DFT results

crystal	space group	case	theory	remark	result	measured
NbVB₄	Immm, No. 71	-	WC	-	electronic DOS in a window of about ±0.4 eV centered on the Fermi energy 0.378 states/eV per atom	-
CsMn₂P₂	I4/mmm, No. 139	Va_P×, supercell of 25 atoms	r2SCAN meta-GGA	-	electronic DOS in a window of about ±0.4 eV centered on the Fermi energy 0.534 states/eV per atom; spin polarization near the Fermi level -35.54 %; net spin magnetization integrated over the cell 22.75 μ_B; maximum local spin moment 2.714 μ_B	-
Zr₂Ti₂CN₃	R3m, No. 160	Va_N× (next to 3 Ti and 3 Zr), supercell of 32 atoms	GGA-PBEsol	-	electronic DOS in a window of about ±0.4 eV centered on the Fermi energy 0.336 states/eV per atom	-
Pd₃Pt₅Ge₄Si₄	Cm, No. 8	-	GGA-PBE	-	electronic DOS in a window of about ±0.4 eV centered on the Fermi energy 0.279 states/eV per atom; E_mix (ref. Pd₂GeSi and Pt₂GeSi, both Pmn21) -17.01 meV atom⁻¹	-
RhCoNiAl₃	Immm, No. 71	-	WC	-	electronic DOS in a window of about ±0.4 eV centered on the Fermi energy 0.509 states/eV per atom; spin polarization near the Fermi level 3.88 %; maximum local spin moment 0.514 μ_B	-
Si₄CGe₃	P1, No. 1	-	r2SCAN meta-GGA	-	electronic DOS in a window of about ±0.4 eV centered on the Fermi energy 0.062 states/eV per atom	-
FeCo₃Ni₄B₄	Amm2, No. 38	-	vdW-DF-cx	-	electronic DOS in a window of about ±0.4 eV centered on the Fermi energy 0.863 states/eV per atom; spin polarization near the Fermi level -26.32 %; maximum local spin moment 2.233 μ_B	-
hcp Co	P63/mmc	under -3% of biaxial strain in the (0001) plane	GGA-PBE	-	electronic DOS in a window of about ±0.4 eV centered on the Fermi energy 0.958 states/eV per atom; spin polarization near the Fermi level -61.10 %; maximum local spin moment 1.668 μ_B	unstrained Co (P63/mmc): ordered moment = 1.71 μB (powder, for Co)
PdAu	R3̄m, No. 166	In_Pd, 1 of 16 replaced	GGA-PBE	-	electronic DOS in a window of about ±0.4 eV centered on the Fermi energy 0.571 states/eV per atom	-
ZrTiN2	R-3m	neutral N vacancy, 28-atom cell	DFT-LDA	-	electronic DOS in a window of about ±0.4 eV centered on the Fermi energy 0.405 states/eV per atom	-
Mg₂AsH	P4/mmm, No. 123	Se_As, 1 of 8 replaced	r2SCAN meta-GGA	-	electronic DOS in a window of about ±0.4 eV centered on the Fermi energy 0.063 states/eV per atom	-
CuInSe₂ (copper indium diselenide)	R3m, No. 160	I_Se (next to 1 Cu and 3 In), I doping level: 25%	PBE+D3	doubtful	electronic DOS in a window of about ±0.4 eV centered on the Fermi energy 0.427 states/eV per atom	-